| compound | symmetry | case | method | remark | result | observed |
|---|---|---|---|---|---|---|
| SiMo | Pm-3m | - | PET-OMat-S (machine-learned potential) | - | V/N 14.1 Å³/atom | - |
| SnPbSi2O8 | Pm | - | LDA | doubtful: it includes the strain energy of another functional's geometry | ΔEf -2.16 eV per atom | - |
| Cu3Au-type MnNi3 | - | -0.5% isotropic strain within the (111) plane | r²SCAN | doubtful: it includes the strain energy of another functional's geometry | elastic strain energy 4.858 meV per atom | - |
| HfSeN2S | I-4m2 | - | GGA-PBEsol | - | ΔEf -0.21 eV per atom | - |
| RbPbI3 | Pm-3m | at 2 GPa | MACE-MPA-0 (machine-learned potential) | - | V/N 47.3 Å³/atom | - |
| NiFe | R-3m | +1% isotropic strain within the (0001) plane | GGA-PBE | - | V/N 11.5 Å³/atom | unstrained NiFe (P4/mmm): volume 11.49 Å³/atom (diffraction) |
| Sc2LaAlO6 | R3 | at 9 GPa | MACE-MPA-0 (machine-learned potential) | - | V/N 11.6 Å³/atom | - |
| YNiPdAl3 | P6_3/mmc | - | PET-OMat-S (machine-learned potential) | without LO-TO splitting | ω_max(Γ) 458 1/cm | - |
| K2PtC2 | P-3m1 | - | GGA-PBE | - | V/N 24.3 Å³/atom | - |
| PbSe | - | sheet | optB88-vdW | - | mean 2D Young's modulus 46.75 N/m | - |
| CdCoTe2 | P-4m2 | - | GGA-PBE | doubtful | average electron effective mass 1.59 m0 | - |
| chalcopyrite AgInS2 | - | - | GGA-PBE | - | density ρ 4.720 g/cm^3; mean distance to the closest neighbouring atom 2.525 Å; lattice parameter along the a axis 5.926 Å; lattice parameter c 11.49 Å; mean distance d_avg of the 4 nearest atoms from the S site 2.541 Å | density 5 g/cm³ (chalcopyrite, X-ray), a = 5.828, c = 11.19 Å (chalcopyrite, L.T., 298 K) |